DFT results

tetragonal tungsten disilicide | GGA-PBE | bulk modulus 219 GPa [measured: bulk modulus 222 GPa]
CsSmCdSe3 (Cmcm) | revPBE (remark: 4f levels left out) | theoretical least direct gap 2.09 eV [measured: band gap 2.45 eV (single crystal, (001) face)]
BaGa₂Ge₂O₈ (P2₁/c) | B3LYP | lattice constant a 8.878 Å | lattice constant b 10.056 Å | lattice constant c 9.520 Å | cell angle β 90.38 degrees
alpha-cobalt(II) orthosilicate | r2SCAN+D4 | formation energy -2.0 eV/atom [measured: formation enthalpy -353 kcal/mol (single crystal, 298 K)]
cryolite-type potassium hexafluoroyttrate (P2₁/c) | r2SCAN+D4 (remark: the highest of several in any direction) | LO phonon at Γ 473 cm⁻¹
wolframite-type iron(II) tungstate | r2SCANh | formation energy -2.1 eV/atom [measured: formation enthalpy -1155 kJ/mol, or -1.9951 eV/atom (298 K)]
europium diselenide (I4/mcm) | HSEsol | volume 26 Å³/atom
cubic scandia (Ia-3) | PBE+D3 | isotropic shear modulus 81.4 GPa | isotropic Young's modulus 211 GPa | isotropic Poisson's ratio 0.298 | elastic constant C11 273 GPa | elastic constant C12 125 GPa | elastic constant C13 125 GPa [measured: shear modulus 90 GPa (cubic, 293 K), Young's modulus 229 GPa (powder, sonic resonance), Poisson's ratio 0.288 (polycrystal, 99.8% dense, ultrasonic pulse-echo)]
alpha-cadmium sulphate | RPBE | theoretical band gap 2.9 eV
Heusler Ni₂HfSn | vdW-DF2 | longitudinal speed of sound 4.08 km/s | transverse speed of sound 1.84 km/s | Debye temperature 238 K [measured: Debye temperature 280 K (Heusler)]
pyrite-type osmium disulfide (Pa-3) | BLYP | formation energy -0.3 eV/atom [measured: formation enthalpy -35 kcal/mol (298 K)]
rock-salt tin(II) telluride | MS2 | isotropic shear modulus 29.3 GPa | isotropic Young's modulus 72.0 GPa | isotropic Poisson's ratio 0.230 | elastic constant C11 132 GPa | elastic constant C12 0.6 GPa | elastic constant C13 0.6 GPa [measured: shear modulus 20.8 GPa (isotropic average of measured elastic constants), Young's modulus 51.2 GPa (ultrasonic pulse echo), Poisson's ratio 0.267 (isotropic average of measured elastic constants), C11 112.5 GPa (298 K), C12 7.5 GPa (298 K)]
L12 ScAl3 (Pm-3m) | rev-vdW-DF2 | elastic constant C33 183 GPa | elastic constant C44 69.9 GPa | elastic constant C66 69.9 GPa
hexagonal close-packed zinc | vdW-DF2 (remark: it relaxed far from the starting structure) | volume 20 Å³/atom [measured: volume 15.21 Å³/atom (diffraction)]
chalcopyrite copper gallium disulfide (I-42d) | r²SCAN (remark: of the electrons alone, at long wavelengths) | refractive index 2.73 | birefringence 0.00705 [measured: refractive index 2.67 (chalcopyrite), size of the birefringence 0.0057 (ne < no)]
C14 HfMn2 (P63/mmc) | r2SCAN+rVV10 | cohesive energy 4.74 eV per atom